Computed values

At the GGA-PBEsol level, a neutral oxygen vacancy defect (Vac_O) (site 1 of 4) in La1 Nb2 O8 Y1 in C2, #5 (24-atom cell) shows a mean radial displacement of the defect's first coordination shell (positive outward) of 0.025 angstrom and a greatest distance moved by any host atom of 0.132 angstrom.
In the lab, Al0.75Ga0.25N (alloy, wurtzite, P63mc) shows a band gap of 5.25 eV (film, 300 K, deep-UV photoluminescence). At the GGA-PBEsol level, Si substituting for Al in GaAl3N4 in P-43m (1 in 12) (remark: doubtful: the moment doesn't fit the electron count, so bands are partly filled on this k-mesh) shows a computed largest energy gap near the Fermi level of 3.099 eV and a computed energy of the lowest unoccupied state relative to the highest occupied state of 0.000 eV.